## AlCdSr (Imma)
PBE results
density ρ: 4.84 g/cm³
energy above the convex hull of competing phases: 53 meV/atom
cohesive energy Ec: 2.18 eV/atom
total DOS at the Fermi energy: 0.50 per eV per atom

## Li3F2 (P-3m1), wavelength: 633, thickness: 10
PBE, for the best-conducting or the mean polarisation results
ħω_p of the lowest plasmon (most conductive polarisation or polarisation average): 3.19 eV
photon energy at which the interband ε2 reaches 1 for the best-conducting or the mean polarization: 10.01 eV

## antifluorite dimagnesium stannide (Fm-3m)
r2SCAN results
cell volume per atom: 26 Å^3/atom
lab value: volume 25.80 Å³/atom (diffraction)

## aluminium thiophosphate (P-42m)
optB86b-vdW results
heat of formation: -0.6 eV/atom

## Mg(ClO2)2 (C2/c)
derived from perturbation theory for the dielectric response (r2SCAN) results
Δn (in-plane): 0.277

## TaSeS (P3m1)
vdW-DF3-opt2 results
heat of formation: -1.0 eV/atom

## Tl5Se2I (I4/mcm)
r2SCAN+rVV10 results
heat of formation: -0.5 eV/atom
lab value: formation enthalpy -345.3 kJ/mol (298 K, EMF)

## RbCaN6Br (Cmmm)
r2SCAN results
magnetization M: 0.0 μB per atom